First-principles data

| compound | symmetry | case | functional | calculated band gap [eV] | measured |
|---|---|---|---|---|---|
| O6 Ru1 Sr2 Ti1 | P4/mmm | +3.6% equibiaxial strain in (100) | r²SCAN | 0.00 | - |
| Bi1 Sb1 Se1 Te2 | - | two-dimensional (2D) nanosheet | HSE06@PBE | 0.92 | - |
| Ge2 Sc2 Se5 | P-3m1 | cell parameters taken from Ge2Ga2Se5 | PBE+rVV10L | 0.69 | - |
| TaMoS3Se | P3m1 | -1% uniaxial strain along [1-100] | LDA | 0.00 | - |
| NbN | I41md | -1% biaxial strain in the (100) plane | GGA-PBEsol | 0.23 | unstrained NbN (phase not stated): band gap = 0 eV (a metal, no gap) |
| PdNiPb | P4/nmm | - | BLYP | 0.00 | - |
| CuAu-ordered GaSb0.5As0.5 | P-4m2 | under biaxial strain of +1.6% in the (100) plane, other dimensions fixed | optB88-vdW | 0.00 | unstrained GaSb0.5As0.5 (alloy, F-43m): band gap = 0.81 eV |
| MgZnO2 | Fd-3m | - | GGA-PBEsol | 2.92 | MgZnO2 (alloy, P63mc): band gap = 4.5 eV (film) |
| ordered In0.5Ga0.5P | P3m1 | +0.8% equibiaxial strain in (0001) | r2SCAN+D3(BJ) | 1.01 | unstrained In0.5Ga0.5P (alloy, F-43m): band gap = 1.98 eV |
| ordered Ge1.5Si1.5N4 | Imm2 | uniaxial ε_[100] = +2.25%, ε⊥ = 0 | GGA-PBE | 1.95 | - |
| Ge1 Mo1 Ru1 Si3 | P4mm | - | GGA-PBE | 0.00 | - |
| ordered MoS0.5Se1.5 | P-3m1 | -1.6% equibiaxial strain in (0001) | HSE06@PBE | 0.90 | - |
| Mg1 Pb1 S1 Se1 | P-6m2 | cell parameters taken from PbCdSSe | GGA-PBE | 0.97 | - |
| Ca2 Nb1 O6 Sc1 | P4/mmm | cell parameters taken from Sr2ScNbO6 | rSCAN | 1.69 | - |
| zinc-blende ZnO | - | - | GW (G0W0 from PBE) | 1.57 | band gap = 3.27 eV (zinc blende) |
| Al2 Cu1 Zr1 | P4/nmm | - | GGA-PBEsol | 0.00 | - |